Computed values

formula & symmetry & system & experimental value & theory & result \\
\hline
ε-TaN & P$\bar{6}$2m, hexagonal & - & volume = 11.34 Å³/atom (diffraction) & PET-OMat-S (machine-learned potential) & average volume per atom 12 A^3/atom \\
cubic intermetallic Nb$_6$IrAu & Pm$\bar{3}$, cubic & 1 + 1 superlattice & - & DFT (PBE) & formation energy per atom -0.3 eV atom⁻¹ \\